Calculated properties

| Crystal | Space group | System | Functional | Result | measured |
|---|---|---|---|---|---|
| UHg2 | P6/mmm | +3.6% biaxial strain in the (0001) plane | PBEsol | lattice constant a 5.243 angstrom; unit cell dimension c 2.887 angstrom; ρ 15.44 g/cm3; average nearest-neighbor distance ⟨d$_{NN}$⟩ 2.887 angstrom; shortest center-to-vertex distance in the U coordination polyhedron 2.887 angstrom; first-shell U bond distance (max.) 3.354 angstrom | unstrained UHg2 (AlB2 type, P6/mmm): a = 4.98, c = 3.22 Å; unstrained UHg2 (hexagonal, P6/mmm): density = 15.29 g/cm³ |
| MoTiHf$_4$ | No. 38 | under 2 GPa pressure | r2SCAN | lattice constant a 3.319 angstrom; lattice constant b 4.822 angstrom; unit cell dimension c 14.98 angstrom; ρ 11.88 g/cm3; average nearest-neighbor distance ⟨d$_{NN}$⟩ 2.838 angstrom; shortest center-to-vertex distance in the Mo coordination polyhedron 2.708 angstrom | - |
| V$_8$Ti$_3$ZrN$_4$ | No. 107 | - | r2SCAN | lattice constant a 4.358 angstrom; unit cell dimension c 20.33 angstrom; ρ 6.007 g/cm3; average nearest-neighbor distance ⟨d$_{NN}$⟩ 2.141 angstrom | - |
| Ir$_3$Fe | No. 63 | - | PBEsol | lattice constant a 5.379 angstrom; lattice constant b 9.306 angstrom; unit cell dimension c 4.278 angstrom; ρ 19.62 g/cm3; average nearest-neighbor distance ⟨d$_{NN}$⟩ 2.625 angstrom | Ir3Fe (chengdeite, Pm-3m): density = 19.3 g/cm³ (X-ray density) |
| C8H6O4S2W | P-1 | at 3 GPa | HSE06+D3 | lattice constant a 6.497 angstrom; lattice constant b 7.007 angstrom; unit cell dimension c 11.69 angstrom; ρ 2.875 g/cm3; average nearest-neighbor distance ⟨d$_{NN}$⟩ 1.238 angstrom; shortest center-to-vertex distance in the O coordination polyhedron 1.144 angstrom | C8H6O4S2W (P-1): a = 6.878, b = 7.6, c = 12.318 Å (single crystal, 100 K, single-crystal X-ray diffraction, on the paper's own axes) |
| Chevrel-phase Mo$_3$Te$_4$ | - | +1% uniaxial strain parallel to [0001] | r2SCAN | lattice constant a 10.35 angstrom; unit cell dimension c 12.03 angstrom; ρ 7.132 g/cm3; average nearest-neighbor distance ⟨d$_{NN}$⟩ 2.715 angstrom; shortest center-to-vertex distance in the Te coordination polyhedron 2.740 angstrom; first-shell Te bond distance (max.) 2.900 angstrom | unstrained Mo3Te4 (R-3): a = 10.2, c = 11.65 Å |
| NbNaS$_2$ | No. 187 | - | HSE06 | lattice constant a 3.385 angstrom; unit cell dimension c 7.155 angstrom; ρ 4.211 g/cm3; average nearest-neighbor distance ⟨d$_{NN}$⟩ 2.574 angstrom; shortest center-to-vertex distance in the S coordination polyhedron 2.492 angstrom; first-shell S bond distance (max.) 2.492 angstrom | - |
| Mn₂SmGe₂ | No. 139 | - | PBEsol | lattice constant a 3.931 angstrom; unit cell dimension c 10.87 angstrom; ρ 8.016 g/cm3; average nearest-neighbor distance ⟨d$_{NN}$⟩ 2.537 angstrom | a = 4.062, c = 10.896 Å (CeAl2Ga2 type) |
| Pd$_3$Rh$_2$ | No. 166 | +0.8% uniaxial strain parallel to [1-100] | r2SCAN | lattice constant a 2.754 angstrom; unit cell dimension c 33.35 angstrom; ρ 12.01 g/cm3; average nearest-neighbor distance ⟨d$_{NN}$⟩ 2.689 angstrom; shortest center-to-vertex distance in the Pd coordination polyhedron 2.730 angstrom; first-shell Pd bond distance (max.) 2.783 angstrom | - |
| MgZn7O8 | Cm | -0.8% biaxial strain in the (100) plane | r2SCAN | lattice constant a 10.43 angstrom; lattice constant b 6.437 angstrom; unit cell dimension c 7.734 angstrom; ρ 5.366 g/cm3; average nearest-neighbor distance ⟨d$_{NN}$⟩ 1.966 angstrom; shortest center-to-vertex distance in the O coordination polyhedron 1.954 angstrom | - |
| Fe$_7$Sc$_4$P$_2$ | No. 55 | - | PBE | lattice constant a 6.615 angstrom; lattice constant b 16.31 angstrom; unit cell dimension c 3.407 angstrom | - |
| MoW$_2$S$_2$Se$_2$Te$_2$ | No. 156 | - | r²SCAN+D3(BJ) | lattice constant a 3.320 angstrom; unit cell dimension c 20.47 angstrom; ρ 7.999 g/cm3; average nearest-neighbor distance ⟨d$_{NN}$⟩ 2.554 angstrom | - |
| δ-dinickel silicide | - | -1.5% (100) biaxial strain | r2SCAN | lattice constant a 5.051 angstrom; lattice constant b 3.639 angstrom; unit cell dimension c 6.900 angstrom; ρ 7.618 g/cm3; average nearest-neighbor distance ⟨d$_{NN}$⟩ 2.274 angstrom; shortest center-to-vertex distance in the Si coordination polyhedron 2.252 angstrom | Ni2Si (Pnma): a = 4.99, b = 3.72, c = 7.06 Å (diffraction, on the paper's own axes); unstrained Ni2Si (Pnma): density = 7.2 g/cm³ (290 K) |
| Ag$_7$LaO$_{12}$ | No. 204 | - | r2SCAN | lattice constant a 7.863 angstrom; ρ 7.418 g/cm3; average nearest-neighbor distance ⟨d$_{NN}$⟩ 2.086 angstrom | - |
| GaTi$_2$C | No. 160 | +2% uniaxial strain parallel to [1-100] | r2SCAN | lattice constant a 3.102 angstrom; unit cell dimension c 20.12 angstrom; ρ 5.335 g/cm3; average nearest-neighbor distance ⟨d$_{NN}$⟩ 2.285 angstrom; shortest center-to-vertex distance in the Ti coordination polyhedron 2.092 angstrom; first-shell Ti bond distance (max.) 2.146 angstrom | - |
| Ni$_3$Cu$_3$V$_2$ | No. 47 | - | PBEsol | lattice constant a 3.460 angstrom; lattice constant b 3.600 angstrom; unit cell dimension c 7.422 angstrom; ρ 8.415 g/cm3; average nearest-neighbor distance ⟨d$_{NN}$⟩ 2.497 angstrom; shortest center-to-vertex distance in the Cu coordination polyhedron 2.497 angstrom | - |
| GeCu$_2$O$_4$ | No. 15 | -1% (110) biaxial strain | HSE06 | lattice constant a 5.560 angstrom; unit cell dimension c 9.787 angstrom; ρ 5.791 g/cm3; average nearest-neighbor distance ⟨d$_{NN}$⟩ 1.811 angstrom; shortest center-to-vertex distance in the Cu coordination polyhedron 1.931 angstrom; first-shell Cu bond distance (max.) 1.950 angstrom | - |
| vanadium tetraphosphide | No. 15 | - | r2SCAN | lattice constant a 5.243 angstrom; lattice constant b 10.95 angstrom; unit cell dimension c 5.841 angstrom; ρ 3.699 g/cm3; average nearest-neighbor distance ⟨d$_{NN}$⟩ 2.234 angstrom; interaxial angle β in the conventional cell 110.6 deg | a = 5.259, b = 10.997, c = 5.879 Å (structure refinement, on the paper's own axes) |
| SnGaZr$_4$C$_2$ | No. 187 | - | r2SCAN | lattice constant a 3.357 angstrom; unit cell dimension c 14.38 angstrom; ρ 6.832 g/cm3; average nearest-neighbor distance ⟨d$_{NN}$⟩ 2.491 angstrom | - |
| In8Bi2AsP3 | Pm | - | r2SCAN | lattice constant a 6.979 angstrom; lattice constant b 3.994 angstrom; unit cell dimension c 12.85 angstrom; ρ 7.090 g/cm3; average nearest-neighbor distance ⟨d$_{NN}$⟩ 2.808 angstrom; interaxial angle β in the conventional cell 100.3 deg | - |
| TeSe$_3$O$_8$ | No. 6 | -1% uniaxial strain parallel to [010] | r²SCAN+D3(BJ) | lattice constant a 4.510 angstrom; lattice constant b 5.077 angstrom; unit cell dimension c 7.420 angstrom; ρ 4.815 g/cm3; average nearest-neighbor distance ⟨d$_{NN}$⟩ 1.720 angstrom; shortest center-to-vertex distance in the Se coordination polyhedron 1.631 angstrom | - |
| Al$_2$In$_4$NSb$_5$ | No. 6 | - | r2SCAN | lattice constant a 7.562 angstrom; lattice constant b 4.360 angstrom; unit cell dimension c 10.68 angstrom; ρ 5.357 g/cm3; average nearest-neighbor distance ⟨d$_{NN}$⟩ 2.542 angstrom; interaxial angle β in the conventional cell 90.37 deg | - |
| Co$_2$Fe$_3$Mn | No. 6 | - | PBEsol | lattice constant a 2.432 angstrom; lattice constant b 3.947 angstrom; unit cell dimension c 6.845 angstrom; ρ 8.599 g/cm3; average nearest-neighbor distance ⟨d$_{NN}$⟩ 2.414 angstrom; interaxial angle β in the conventional cell 90.03 deg | - |
| PoBiBr | No. 156 | +2% uniaxial strain parallel to [11-20] | HSE06+D3 | lattice constant a 4.352 angstrom; unit cell dimension c 6.540 angstrom; ρ 7.616 g/cm3; average nearest-neighbor distance ⟨d$_{NN}$⟩ 3.097 angstrom; shortest center-to-vertex distance in the Bi coordination polyhedron 3.079 angstrom; first-shell Bi bond distance (max.) 3.136 angstrom | - |
| Sn$_2$Si$_4$C$_5$Ge | No. 25 | under 5 GPa pressure | r2SCAN | lattice constant a 3.303 angstrom; lattice constant b 10.14 angstrom; unit cell dimension c 4.695 angstrom; ρ 5.093 g/cm3; average nearest-neighbor distance ⟨d$_{NN}$⟩ 1.974 angstrom; shortest center-to-vertex distance in the Ge coordination polyhedron 2.221 angstrom | - |
| Au$_2$Ag$_5$ | No. 12 | -2% (100) biaxial strain | r2SCAN | lattice constant a 5.178 angstrom; lattice constant b 2.856 angstrom; unit cell dimension c 16.30 angstrom; ρ 12.90 g/cm3; average nearest-neighbor distance ⟨d$_{NN}$⟩ 2.839 angstrom; shortest center-to-vertex distance in the Au coordination polyhedron 2.849 angstrom | - |
| NiHfSi$_3$ | No. 10 | -1.6% (100) biaxial strain | r2SCAN | lattice constant a 3.919 angstrom; lattice constant b 3.706 angstrom; unit cell dimension c 10.08 angstrom; ρ 7.414 g/cm3; average nearest-neighbor distance ⟨d$_{NN}$⟩ 2.291 angstrom; shortest center-to-vertex distance in the Ni coordination polyhedron 2.126 angstrom | - |
| beta-silver gallium oxide | - | - | HSE06 | lattice constant a 5.602 angstrom; lattice constant b 7.158 angstrom; unit cell dimension c 5.512 angstrom; ρ 6.299 g/cm3; average nearest-neighbor distance ⟨d$_{NN}$⟩ 1.969 angstrom; shortest center-to-vertex distance in the O coordination polyhedron 1.839 angstrom | a = 5.562, b = 7.147, c = 5.469 Å (synchrotron powder XRD, on the paper's own axes) |
| WMoO6 | R3m | -0.5% biaxial strain in the (0001) plane | HSE06 | lattice constant a 5.362 angstrom; unit cell dimension c 13.41 angstrom; ρ 5.607 g/cm3; average nearest-neighbor distance ⟨d$_{NN}$⟩ 1.762 angstrom; shortest center-to-vertex distance in the Mo coordination polyhedron 1.753 angstrom; first-shell Mo bond distance (max.) 1.753 angstrom | - |
| α-cristobalite silica | No. 92 | - | PBEsol | lattice constant a 5.046 angstrom; unit cell dimension c 7.036 angstrom; ρ 2.227 g/cm3; average nearest-neighbor distance ⟨d$_{NN}$⟩ 1.620 angstrom; d$_{min}$(Si–any atom) 1.620 angstrom | a = 4.973, c = 6.924 Å (α-cristobalite), density = 2.26 g/cm³ (cristobalite, X-ray density, phase in fly ash sintered at 1200 C, X-ray diffraction) |
| C$_7$H$_4$NiO$_2$S$_7$ | No. 15 | under 1 GPa pressure | r²SCAN+D3(BJ) | lattice constant a 11.55 angstrom; lattice constant b 15.72 angstrom; unit cell dimension c 8.023 angstrom; ρ 2.278 g/cm3; average nearest-neighbor distance ⟨d$_{NN}$⟩ 1.442 angstrom; shortest center-to-vertex distance in the H coordination polyhedron 1.087 angstrom | - |
| AgLuBaS$_3$ | No. 63 | - | r2SCAN | lattice constant a 4.080 angstrom; lattice constant b 13.69 angstrom; unit cell dimension c 10.22 angstrom; ρ 6.007 g/cm3; average nearest-neighbor distance ⟨d$_{NN}$⟩ 2.638 angstrom; shortest center-to-vertex distance in the Ag coordination polyhedron 2.481 angstrom | - |